| crystal | space group | system | experimental value | functional | remark | result |
|---|---|---|---|---|---|---|
| YB2C | #55 | S at the B position (next to 1 B and 2 C), 1 out of 16 | - | BEEF-vdW | doubtful: it includes the strain energy of another functional's geometry | ΔE_sub 2.66 eV |
| LaFeCoB2(100) | #119 | 7.3 Å thick layer | - | DFT (r2SCAN) | - | average nearest-neighbor distance 2.108 Å; distance between the top and bottom atomic planes of the slab 5.616 Å; shortest nearest-neighbor distance 1.895 Å |
| Co3Ni8 | #12 | - | - | DFT-PBEsol | - | mean atomic volume 10.4 A^3/atom |
| CaSO4 | #181 | neutral S self-interstitial, supercell size: 54 atoms, reference: pure elements | - | PET-OMat-S (machine-learned potential) | doubtful | ΔE_f 2.53 eV |
| Sr2SnO4 | #138 | Cu at the Sn position, 1 out of 4 | undoped Sr2SnO4 (Cmce): optical gap 4.6 eV (roughly, at an unstated temperature, by optical absorption) | hybrid DFT (HSE06) | doubtful: the cells may differ in a second way, such as a distortion that only some of them made, so their differences needn't come from the stated change | calculated largest eigenvalue gap in the neighborhood of the Fermi level 1.599 eV; calculated energy separation between the highest filled and lowest empty states 1.072 eV |
| L12 Fe3Ge | - | Ru at the Fe position, 1 out of 24 | - | DFT (r2SCAN) | doubtful | total spin moment m_s of the cell 61.09 μ_B |
| Ca4IrO6 | #167 | - | - | DFT (LDA) | - | calculated largest eigenvalue gap in the neighborhood of the Fermi level 2.424 eV; calculated energy separation between the highest filled and lowest empty states 0.000 eV |
| NbMoCr3C2 | #8 | - | - | hybrid DFT (HSE06) | - | mean atomic volume 10.5 A^3/atom |
| Sc8Bi3AsTe4 | #166 | Cl at the Te position (site 1 of 2), 1 out of 8 | - | DFT-PBEsol | - | ΔE_sub -0.02 eV |
| CuInSn | #166 | neutral vacant Cu site, supercell size: 24 atoms, reference: pure elements | - | hybrid DFT (HSE06) | doubtful: it includes the strain energy of another functional's geometry | ΔE_f 0.35 eV |
| ZrNi8Zn3 | #156 | Al at the Zn position (next to 12 Ni, 1 Zn and 3 Zr), 1 out of 9 | - | DFT-PBEsol | - | ΔE_sub -0.76 eV |
| Nb7Mo | I4/mmm | (100) surface, 4.6 Å film | - | r2SCAN+D3(BJ)-ATM | - | surface energy per unit area 2.62 J/m² |